At the EAM (force field) level, FeNi (space group Pmmn) shows a volume per atom of 11.3 Å³/atom. In experiments on FeNi (P4/mmm), the volume is 11.49 Å³/atom (diffraction). According to PET-OMAD-S (machine-learned potential), Cu<sub>2</sub>ZrP<sub>2</sub> (space group P-3m1) ([0001] axis strained uniaxially by +2.4%) has an E(ε) − E(0) of 4.348 meV per atom and a σ (uniaxial, tension positive) of 3.799 GPa. At the GGA-PBEsol level, La<sub>4</sub>Y<sub>2</sub>O<sub>9</sub> (space group C2/m) (-2.25% (100) biaxial strain) shows a volume per atom of 14.8 Å³/atom. At the GGA-PBE level, Rb2PtSi2 (space group P-3m1) shows a single-crystal elastic constant C44 of 0.68 GPa and a Poisson's ratio from the Hill-averaged bulk and shear moduli of 0.326. According to GGA-PBE, B2 NiAl has a volume per atom of 12.1 Å³/atom. When it is measured, the volume is 11.96 Å³/atom (diffraction). At the CHGNet 0.3.0 (machine-learned potential) level, Be<sub>12</sub>Pt (space group I4/mmm) ([001] axis strained uniaxially by +0.75%) shows an E(ε) − E(0) of 0.182 meV per atom and a σ (uniaxial, tension positive) of 0.991 GPa. At the HSE06 level, TiSiO4 (space group F-43m) (on the lattice of ZrSiO4) shows a calculated minimum direct energy gap of 5.227 eV. According to LDA, ZrScPb<sub>2</sub> (space group Pmma) (using the ZrTiPb<sub>2</sub> cell parameters) has a mean nearest-neighbour distance of 2.919 Å and an average of the 12 shortest interatomic distances from the Sc site of 3.144 Å. At the GGA-PBE level, an isolated sheet of RuFeBr<sub>6</sub> shows a magnetic moment per atom of 0.75 Bohr magnetons per atom. According to r²SCAN, LiInSe<sub>2</sub> (space group Pna2<sub>1</sub>) has a unit-cell edge length a of 7.254 Å, a lattice constant b of 8.472 Å, a cell parameter along the c axis of 6.862 Å, a ρ<sub>calc</sub> of 4.406 g cm⁻³ and a mean nearest-neighbour distance of 2.561 Å. Measurements on LiInSe2 (Pna21) find a = 7.195 Å (powder X-ray diffraction, on the paper's own axes) and a density of 4.47 g/cm³ (orthorhombic). According to PET-OMAD-S (machine-learned potential), monoclinic WMoP₂As₂ (space group Cm, monoclinic) (biaxial ε_∥ = -1%, (100) plane) has an E(ε) − E(0) of 3.632 meV per atom and an average of the two in-plane principal stresses (tension taken as positive) of -3.628 GPa. According to GGA-PBE, AuNaO₄Sc₂ (space group #12) has a unit-cell edge length a of 12.71 Å, a lattice constant b of 3.261 Å, a cell parameter along the c axis of 5.608 Å, a ρ<sub>calc</sub> of 5.410 g cm⁻³, a mean nearest-neighbour distance of 2.077 Å and a lattice parameter β (conventional cell) of 99.17 deg. According to SevenNet-l3i5+D3(BJ) (machine-learned potential), NaAsSe<sub>2</sub> (space group R-3m) has a K<sub>0</sub> of 45 GPa. According to GGA-PBEsol, 2H-SiGe has a volume per atom of 21.4 Å³/atom. According to GGA-PBE, wurtzite AlN (remark: without LO-TO splitting) has a maximum zone-center phonon frequency (no LO-TO splitting) of 708 cm-1. As measured, AlN (F-43m) has a highest zone-centre phonon of 646 cm⁻¹ (film, infrared spectroscopic ellipsometry). At the optB88-vdW level, NaLiO (space group P6<sub>3</sub>/mmc) shows a CBM effective mass of 0.40 m_0. According to LDA, Zn<sub>2</sub>SiO<sub>4</sub> (space group I-42m) has a ρ<sub>calc</sub> of 4.431 g cm⁻³, a mean nearest-neighbour distance of 1.723 Å, a unit-cell edge length a of 4.662 Å and a cell parameter along the c axis of 7.685 Å. Experimentally, Zn2SiO4 (willemite, R-3) has a density of 3.9 g/cm³. According to rigid-ion Morse (force field), BaSnO<sub>3</sub> (space group P6<sub>3</sub>/mmc) has a volume per atom of 16.9 Å³/atom. When BaSnO3 (Pm-3m) is measured, the volume is 13.87 Å³/atom (diffraction). At the rSCAN level, a sheet of SnGeSeTe (+0.8% uniaxial strain in its plane, at right angles to a shortest lattice vector) (remark: doubtful) shows a valence band maximum below the vacuum level of 4.01 eV. According to GFN1-xTB (tight binding), InGaN2 (space group P3m1) (-0.75% biaxial strain in the (0001) plane) (remark: without LO-TO splitting) has a maximum zone-center phonon frequency (no LO-TO splitting) of 470 cm-1. At the PET-OMAD-S (machine-learned potential) level, YSc2InN4 (space group I4/mmm) shows a single-crystal elastic constant C44 of 117.1 GPa, a Poisson's ratio from the Hill-averaged bulk and shear moduli of 0.237, an aggregate compressional wave velocity V<sub>P</sub> of 7.589 km s⁻¹, a polycrystalline shear wave velocity of 4.457 km s⁻¹ and a Debye temperature (elastic) of 636.2 K. At the r²SCAN+D3(BJ) level, ZnSe (space group P4/nmm) (+3% (001) biaxial strain) shows a frequency of the lowest Γ-point optical mode (negative values denote imaginary frequencies) of 81.78 cm-1. According to PET-OMat-S (machine-learned potential), HfZrSi<sub>3</sub>Ge (space group Cm) has a frequency of the lowest Γ-point optical mode (negative values denote imaginary frequencies) of 97.69 cm-1. At the GGA-PBE level, MoReS<sub>3</sub>Se (space group P3m1) (remark: doubtful: it includes the strain energy of another functional's geometry) shows an E<sub>form</sub> of -0.52 eV atom⁻¹.